Computed values

HfRh intermetallic (Pm-3m) by r²SCAN => formation enthalpy -0.88 eV per atom; vs experiment: formation enthalpy -191.6 kJ/mol, or -0.9929 eV/atom (experimental value quoted from Topor and Kleppa)
GaAlV2O8 (gallium aluminum vanadium oxide) (P2) by r²SCAN => formation enthalpy -2.54 eV per atom
fcc lead by r2SCAN+rVV10 => formation enthalpy 0.00 eV per atom
barium azide (I4/mmm) by HSE => formation enthalpy -0.09 eV per atom; vs experiment: Ba(N3)2 (P21/m): formation enthalpy -22.26 kJ/mol (thermochemical measurement)
K2ZrAs2O6 (R-3m) by r2SCANh => formation enthalpy -2.20 eV per atom
Ca2PbI6 (calcium lead iodide) (R-3m) by optB86b-vdW => formation enthalpy -1.32 eV per atom
Pt4Al5Si3 (platinum aluminum silicide) (P-43m) by r²SCAN => formation enthalpy -0.84 eV per atom
Pt3ZnGa8 intermetallic (Pm-3m) by GGA-PBEsol => formation enthalpy -0.44 eV per atom